Calculations on alpha-cesium chloride (-0.5% biaxial strain parallel to (111)) with GGA-PBEsol yield a lattice constant a of 4.055 Å, a density of 4.193 g/cm³, a mean distance to the nearest neighbour of 3.505 Å, a shortest distance from Cl to its first shell of neighbours of 3.505 Å, a longest distance from Cl to its first shell of neighbours of 3.533 Å and a strain normal to the (111) plane of 0.419 %. Experiment gives unstrained CsCl (CsCl type, Pm-3m) a = 4.11 Å (298 K). Experiment gives unstrained CsCl (cubic, Pm-3m) a density of 3.99 g/cm³.
With rev-vdW-DF2, we obtain for Ge2OF2 [C2/m] a formation energy of -1.9 eV per atom.
Calculations on Ge2Sc2Te5 [P-3m1] with LDA yield a hole mass (harmonic mean over directions) of 0.808 m_e.
Calculations on Ta6WC7 [C2/m] with r²SCAN yield a lattice constant a of 9.966 Å, a lattice constant b of 4.445 Å, a lattice constant c of 7.050 Å, a density of 14.54 g/cm³, a mean distance to the nearest neighbour of 2.214 Å and a β of the conventional cell of 98.14 °.
Calculations on Pb6SeS5 [C2/m] (-1.5% biaxial strain parallel to (010)) with GGA-PBE yield a hole mass (harmonic mean over directions) of 0.136 m_e, an energy relative to the unstrained cell of 4.012 meV/atom and a mean in-plane stress, positive in tension of -1.548 GPa.
With GGA-PBEsol, we obtain for InGaAl4N6 [Cm] (uniaxial strain ε = -2.25% along [010]) a longest distance from N to its first shell of neighbours of 2.107 Å and a mean transverse strain of 0.565 %.
With r²SCAN, we obtain for HfTiSi2O8 [Pmmm] (-1.5% biaxial strain in the (010) plane) a lattice constant a of 2.844 Å, a lattice constant b of 6.347 Å, a lattice constant c of 6.307 Å, a density of 5.989 g/cm³, a mean distance to the nearest neighbour of 1.834 Å and a shortest distance from Ti to its first shell of neighbours of 1.856 Å.
Calculations on B11 TiAg [P4/nmm] (-0.8% biaxial strain parallel to (110)) with r²SCAN yield a volume of 17 Å³ per atom. In the lab, unstrained TiAg (P4/mmm) shows a volume of 17.17 Å³/atom (diffraction).
With rev-vdW-DF2, we obtain for Bi2SiWO8 [Pm] (remark: doubtful) a hole mass (harmonic mean over directions) of 1.317 m_e.
With GGA-PBE, we obtain for ordered Nb0.25Ta0.75Si [Pmm2] a density of 9.660 g/cm³, a mean distance to the nearest neighbour of 2.668 Å, a lattice constant a of 3.251 Å, a lattice constant b of 7.999 Å, a lattice constant c of 4.945 Å and a mean distance from the Nb site to its 10 nearest neighbours of 2.785 Å.
Calculations on ordered Pb3SnSe1.5Te2.5 [Amm2] (-1% biaxial strain parallel to (001)) with GGA-PBEsol yield a longest distance from Se to its first shell of neighbours of 3.112 Å and a strain normal to the (001) plane of 0.113 %.
With MACE-MPA-0 (machine-learned potential), we obtain for WMn [Cmmm] a formation energy of 0.1 eV per atom.
Calculations on ordered Sn0.25Ge0.25Si0.5O2 [P3] (+1.6% biaxial strain parallel to (0001)) with GGA-PBE yield a hole mass (harmonic mean over directions) of 2.638 m_e, an energy relative to the unstrained cell of 1.266 meV/atom and a mean in-plane stress, positive in tension of 0.939 GPa.
With PET-MAD-S 1.6 (machine-learned potential), we obtain for TiZr2NbN4 [Cmmm] a lowest optical phonon at the zone centre (negative if imaginary) of -90.28 cm⁻¹.
Calculations on ordered Tl3Si0.5Ge0.5F7 [Cmmm] (+2.4% biaxial strain parallel to (100)) with BLYP yield a theoretical band gap of 3.6 eV.
Calculations on MgZnGeO4 [Imma] (uniaxial strain ε = -2% along [100]) with GGA-PBEsol yield a lattice constant a of 5.756 Å, a lattice constant b of 5.889 Å, a lattice constant c of 8.664 Å, a density of 5.118 g/cm³, a mean distance to the nearest neighbour of 1.932 Å and a shortest distance from O to its first shell of neighbours of 1.877 Å.
Calculations on ScWSiGe [Pmc2_1] with WC yield a theoretical band gap of 0.0 eV.
Calculations on Ga3ScAl2N6 [P31m] (-0.5% biaxial strain parallel to (0001)) with GGA-PBE yield an electron effective mass of 0.25 electron masses.
Calculations on a two-dimensional structure of chromium(III) oxychloride with GGA-PBEsol yield a largest spin moment on one atom of 2.376 μB.
With MACE-MPA-0 (machine-learned potential), we obtain for SrCuOSe [Cmcm] a bulk modulus of 53 GPa.
With PBE+D2, we obtain for ZnSnO2 [P4mm] (at 3 GPa) (remark: doubtful) a hole mass (harmonic mean over directions) of 0.587 m_e.
With HSE06@PBE, we obtain for PbSb2O6-type calcium metaantimonate (uniaxial strain ε = +2.25% along [1-100]) a theoretical band gap of 4.5 eV. Measurements on unstrained CaSb2O6 (layered structure, P-31m) find a band gap of 3.6 eV.
Calculations on rock-salt niobium mononitride (pressurized to 4.5 GPa) with GGA-PBE yield a volume of 11 Å³ per atom. Measurements on NbN (Fm-3m) at ambient pressure find a volume of 10.57 Å³/atom (diffraction).
Calculations on V2PbGe [Pmmm] with PET-OMat-S (machine-learned potential) yield a formation energy of 0.4 eV per atom.
Calculations on AgInCl4 [C2/m] (+1.5% (100) biaxial strain, out-of-plane dimension fixed) with PET-OMAD-S+D3(BJ) (machine-learned potential) (remark: without LO-TO splitting) yield a highest zone-center phonon of 290 cm⁻¹.
With r²SCAN, we obtain for rock-salt tin(II) telluride (pressurized to 1 GPa) a volume of 31 Å³ per atom. When SnTe (Fm-3m) at ambient pressure is measured, the volume is 31.55 Å³/atom (diffraction).
With r²SCAN+rVV10, we obtain for molybdenum tetraboride [Pnnm] (lattice parameters set to CrB4 values) a theoretical band gap of 0.0 eV.
Calculations on CoNiSi [F-43m] (lattice parameters set to PtNiSi values) with GGA-PBEsol yield a density of states within about 0.2 eV of the Fermi level of 1.797 states/eV per atom, a mean Fermi velocity of 1.755 10⁵ m/s, a spin polarisation near the Fermi level of -71.75 % and a largest spin moment on one atom of 1.627 μB.
Calculations on LiAgH2O2 [Pma2] (pressurized to 6 GPa) with HSE yield a theoretical smallest direct gap of 2.580 eV.
Calculations on anyuiite (AuPb2) with r²SCAN yield a density of states within about 0.2 eV of the Fermi level of 0.374 states/eV per atom.
With GGA-PBEsol, we obtain for RhPtO4 [Cmmm] a volume of 11 Å³ per atom.
Calculations on ordered WSe1.5S0.5 [Cm] (+2.4% (001) biaxial strain, out-of-plane dimension fixed) with HSE06@PBE yield a theoretical smallest direct gap of 1.781 eV.